Simulation summary

compound; symmetry; system; method; remark; result; experiment
PtFe; R3̄m; -; revTPSS; -; net moment 1.6 μB/atom; PtFe (P4/mmm): saturation moment per atom = 1.7 μB (magnetization)
CuSn; P4/mmm; -; PBE; -; volume 19 Å³/atom; CuSn (P63/mmc): volume = 19.33 Å³/atom (diffraction)
wurtzite MgO; P63mc; -1.6% uniaxial strain along [1-100]; PBE0@PBE; -; theoretical band gap 5.9 eV; unstrained MgO (Fm-3m): band gap = 7.83 eV
ordered GeS₀.₂₅Se₀.₇₅; Pm; -; HSE06; -; theoretical band gap 1.3 eV; GeS0.25Se0.75 (alloy, Pnma): band gap = 1.27 eV (nanostructure, diffuse reflectance)
Al₉NiAgIr; P4mm; -; LDA; -; volume 14 Å³/atom; -
ordered Mg₀.₇₅Hg₀.₂₅Te; P4̄3m; at 2 GPa; PW91; -; theoretical band gap 1.4 eV; -
In2SeS; -; sheet; HSE06; -; theoretical smallest direct gap 2.806 eV; -
AlN; -; on the lattice of GaN; PBE; -; theoretical smallest direct gap 3.251 eV; unstrained AlN (wurtzite, P63mc): band gap = 6.2 eV (300 K, direct)
GeSiO₂S₂; C2; -; SevenNet-l3i5 (machine-learned potential); -; energy of formation -1.3 eV/atom; -
MoCrN₂; P3m1; -; PBEsol; -; volume 9 Å³/atom; -
alpha-SnO; -; -; LDA; -; lowest optical phonon at the zone centre (negative if imaginary) 115.5 cm⁻¹; -
ordered Hf₀.₅Ti₀.₅O₂; Pmn2₁; at 4 GPa; PBE; -; "longest distance from Ti to its first shell of neighbours 2.018 Å; change in volume -1.832 %"; -
InBN2; P3m1; -; rev-vdW-DF2; -; theoretical band gap 0.0 eV; -
ordered Hf₀.₂₅Ti₀.₇₅Si; Pm; +1.5% biaxial strain in the (001) plane; PBE; -; volume 16 Å³/atom; -
Ga₂InAlO₆; Cm; -; PBE; -; energy of formation -2.0 eV/atom; -
GaIn₂Sb₃; P3m1; -; LDA; -; density of states within about 0.2 eV of the Fermi level 0.046 states/eV per atom; -
ordered Al₀.₂₅Ga₀.₇₅Sb; P4̄3m; -1.2% uniaxial strain along [111]; PET-MAD-S 1.6+D3(BJ) (machine-learned potential); -; "energy relative to the unstrained cell 1.042 meV/atom; uniaxial stress, positive in tension -1.025 GPa"; -
Ca4SnPbO8; P2/m; -3% biaxial strain in the (100) plane; r2SCAN; -; "longest distance from O to its first shell of neighbours 2.473 Å; strain normal to the (100) plane 1.825 %"; -
Nb₂TaNa₃O₉; P3̄m1; at 15 GPa; PET-OMat-S (machine-learned potential); -; volume 12 Å³/atom; -
L12 AuCu3; Pm-3m; -; PW91; -; energy of formation 0.0 eV/atom; formation enthalpy = -26.8 kJ/mol (L12)
Al₂InScO₆; R3; -3% biaxial strain in the (0001) plane; r2SCAN; -; theoretical smallest direct gap 4.540 eV; -
B2 TiCo; Pm3̄m; -; PBE; -; net moment 0.4 μB/atom; -
Ga₁₀Mn₂HfSr; Pmmm; +2.4% biaxial strain in the (001) plane; LDA; -; "density of states within about 0.4 eV of the Fermi level 0.626 states/eV per atom; energy relative to the unstrained cell 11.89 meV/atom; mean in-plane stress, positive in tension 4.500 GPa"; -
Mo₂NbTaAs₄; Pm; -2.4% biaxial strain in the (001) plane; PET-OMat-S (machine-learned potential); -; "energy relative to the unstrained cell 13.68 meV/atom; mean in-plane stress, positive in tension -5.247 GPa"; -
ordered Cd₀.₈Hg₀.₂Se; R3m; -; PET-OMat-S (machine-learned potential); without LO-TO splitting; top optical phonon 182 cm-1; -
Al₂GaInO₆; R3; at 7.5 GPa; PBEsol; -; theoretical smallest direct gap 3.621 eV; -
ordered Ga₀.₇₅Al₀.₂₅P; Cm; -2% biaxial strain in the (010) plane; MS2; -; hole mass (harmonic mean over directions) 0.286 m_e; -
PbSi₁₁; P3m1; on the lattice of GeSi11; PBEsol; -; "elastic constant C33 183.9 GPa; elastic constant C44 39.67 GPa"; -
rock-salt LaS; -; -; PET-OMAD-S (machine-learned potential); -; bulk modulus 102 GPa; bulk modulus = 83 GPa (fcc)
half-Heusler SnNiTi; F4̄3m; -; PBEsol; -; "shear modulus (Hill average) 73.88 GPa; Young's modulus (Hill average) 188.1 GPa; elastic constant C11 244.0 GPa; elastic constant C12 85.23 GPa; elastic constant C44 70.42 GPa"; shear modulus = 67.5 GPa (half-Heusler, isotropic polycrystal, printed as c44, RUS), Young's modulus = 171.6 GPa
Bi₅ScEu₃; Cmcm; -; PBE+U; -; energy of formation -0.7 eV/atom; -
TaScO₄; Pc; -; r2SCAN+rVV10; -; volume 11 Å³/atom; -